{"compound": "Nb₂VC₂", "system": "(001) surface slab, ~11 Å thick, indexed on the ordered crystal's axes, outermost V replaced by W", "method": "DFT-PBEsol", "work function [eV]": 3.62}
{"compound": "Ag₃Ga₂AlSe₆", "space_group": "I4̄", "method": "PET-OMat-S+D3(BJ) (machine-learned potential)", "shear modulus (Hill average) [GPa]": 12.97, "Young's modulus (Hill average) [GPa]": 36.18, "elastic constant C11 [GPa]": 73.78, "elastic constant C12 [GPa]": 52.60, "elastic constant C13 [GPa]": 50.83, "elastic constant C33 [GPa]": 61.79}
{"compound": "MnNi₂S₆", "space_group": "C2/m", "system": "free-standing 2D crystal, 2-layer-thick film", "method": "MS1", "net moment [μB/atom]": 0.33}
{"compound": "SrScIn", "system": "(100) surface slab, ~7 Å thick, indexed on the ordered crystal's axes", "method": "hybrid DFT (HSE06)", "work function [eV]": 3.40}
{"compound": "YLu₂TaO₇", "space_group": "Cmcm", "system": "Cd on the Lu site, substitution level 1/8", "method": "DFT (r2SCAN)", "lattice constant a [Å]": 7.294, "lattice constant b [Å]": 10.40, "lattice constant c [Å]": 7.422, "mean distance from the doped site to its 7 nearest neighbours [Å]": 2.382, "change in volume per atom [%]": 0.313}
{"compound": "TaNbIn", "space_group": "I4mm", "system": "neutral Nb on the Ta site, 27-atom supercell, referenced to the pure elements", "method": "DFT (r2SCAN)", "defect formation energy [eV]": -0.19}
{"compound": "Ga4SnSb2Se", "space_group": "I-42m", "system": "Te substituting for Sb, 1 in 8", "method": "MS0", "remark": "doubtful: it includes the strain energy of another functional's geometry", "substitution energy [eV]": 0.11}
{"compound": "RbCu₂I₃ (001)", "space_group": "Pnma", "system": "t_film = 16.6 Å", "method": "HSE12s", "calculated band gap [eV]": 3.80}
{"compound": "half-Heusler MgNiSb", "system": "Cd on the Mg site, Cd doping level: 25%", "method": "DFT (r2SCAN)", "lattice constant a [Å]": 6.062, "mean distance from the doped site to its 4 nearest neighbours [Å]": 2.643, "change in volume per atom [%]": 1.474}
{"compound": "Ni₂AgSi (110)", "space_group": "P4/mmm", "system": "t_film = 5.8 Å", "method": "hybrid DFT (HSE06)", "calculated band gap [eV]": 0.00}
{"compound": "Pd₉Au₂Ag", "space_group": "P4/mmm", "system": "neutral Au vacancy, periodic cell with 24 atoms", "method": "r2SCAN+D3(BJ)-ATM", "density of states within about 0.4 eV of the Fermi level [states/eV per atom]": 1.090}
{"compound": "Rb3RhH6", "space_group": "Fm-3m", "system": "(110) surface, 12.2 Å film", "method": "optB86b-vdW", "remark": "doubtful: it includes the strain energy of another functional's geometry", "surface energy [J/m2]": 0.46}
{"compound": "AgTeI (010)", "space_group": "C2/m", "system": "t_film = 6.3 Å", "method": "hybrid DFT (HSE06)", "remark": "doubtful: a missing or small moment may come from starting with too little spin, or none", "calculated band gap [eV]": 0.00}
{"compound": "Ti₄TaNbP₂", "space_group": "Amm2", "method": "MACE-MPA-0 (machine-learned potential)", "volume [Å³/atom]": 15.4}
{"compound": "La₂Ir₂RhHg", "space_group": "C2/m", "method": "PET-MAD-S 1.6 (machine-learned potential)", "energy of formation [eV/atom]": -0.57}
{"compound": "Au8Sn", "space_group": "I4/mmm", "system": "(001) surface, 6.1 Å film", "method": "DFT (r2SCAN)", "work function [eV]": 4.83}
{"compound": "Ag₃Br₂Cl₂", "space_group": "P1̄", "method": "DFT-PBEsol", "lowest optical phonon at the zone centre (negative if imaginary) [cm⁻¹]": 35.34}
{"compound": "Ga₃Al₅PAs₇", "space_group": "Pm", "system": "Cd on the Al site (site 2 of 5), Cd doping level: 20%", "method": "hybrid DFT (HSE06)", "calculated widest gap near the Fermi level [eV]": 1.788, "calculated gap between filled and empty levels [eV]": 0.000}
{"compound": "Sc₄CSe₃", "space_group": "Cmmm", "system": "neutral Sc vacancy (13-fold site), periodic cell with 32 atoms", "method": "DFT (r2SCAN)", "remark": "doubtful: a label or description may not fit the structure that was computed", "mean outward shift of the defect site's first shell of neighbours [Å]": 0.277}
{"compound": "Ta2CrB6", "space_group": "P6/mmm", "system": "Al substituting for B (site 1 of 2), 1 in 24", "method": "SevenNet-0 (machine-learned potential)", "substitution energy [eV]": 3.16}
{"compound": "Li2ZnSi", "space_group": "P-3m1", "system": "Al substituting for Zn, 1 in 18", "method": "hybrid DFT (HSE06)", "density of states within about 0.4 eV of the Fermi level [states/eV per atom]": 0.059}
{"compound": "In₃Al₄P₄Sb₃", "space_group": "R3m", "system": "neutral Sb vacancy (site 2 of 3), 42-atom supercell, referenced to the pure elements", "method": "hybrid DFT (HSE06)", "remark": "doubtful: it includes the strain energy of another functional's geometry", "defect formation energy [eV]": 0.28}
{"compound": "MgGa₂GeN₄ (100)", "space_group": "I4̄2m", "system": "t_film = 11.4 Å", "method": "DFT (r2SCAN)", "surface energy [J/m2]": 3.33}
{"compound": "GaAl₄P₂Sb₃ (010)", "space_group": "Cm", "system": "t_film = 4.2 Å", "method": "hybrid DFT (HSE06)", "mean distance to the nearest neighbour [Å]": 2.422, "distance between the film's outermost nuclei [Å]": 3.232, "shortest distance between two atoms [Å]": 2.287}
{"compound": "CsCoCl3", "space_group": "P63/mmc", "method": "DFT-PBEsol", "density of states within about 0.4 eV of the Fermi level [states/eV per atom]": 0.676, "spin polarisation near the Fermi level [%]": -80.52, "largest spin moment on one atom [μB]": 2.434, "experiment": "ordered moment 3.11 μB (for Co, extrapolated to 0 K, by neutron diffraction, on a single crystal)"}
{"compound": "CuTiZrS₄", "space_group": "Imma", "method": "GFN1-xTB (tight binding)", "density of states within about 0.4 eV of the Fermi level [states/eV per atom]": 1.432}
{"compound": "La2Cu3Pd3Al", "space_group": "P1", "method": "PET-OMat-S (machine-learned potential)", "energy of formation [eV/atom]": -0.52}
{"compound": "FeCo₅Ni₁₂ (010)", "space_group": "Cmmm", "system": "t_film = 10.5 Å", "method": "hybrid DFT (HSE06)", "work function [eV]": 4.10}
{"compound": "Hf₂MoPt", "space_group": "Fm3̄m", "method": "DFT (r2SCAN)", "lattice constant a [Å]": 6.568}
{"compound": "MoMnGaC", "space_group": "P63mc", "method": "DFT-PBEsol", "density of states within about 0.4 eV of the Fermi level [states/eV per atom]": 0.527, "spin polarisation near the Fermi level [%]": -27.25, "largest spin moment on one atom [μB]": 1.723}
{"compound": "ScCuSnS3", "space_group": "P21/m", "system": "Cd substituting for Cu, 1 in 6", "method": "vdW-DF2", "remark": "doubtful: it includes the strain energy of another functional's geometry", "substitution energy [eV]": 1.32}
{"compound": "Zr₄NiPd₃Bi₄", "space_group": "Fmm2", "method": "SevenNet-0 (machine-learned potential)", "remark": "doubtful: it includes the strain energy of another functional's geometry", "energy of mixing from ZrNiBi and ZrPdBi in the Pmma structure [meV/atom]": 8.614}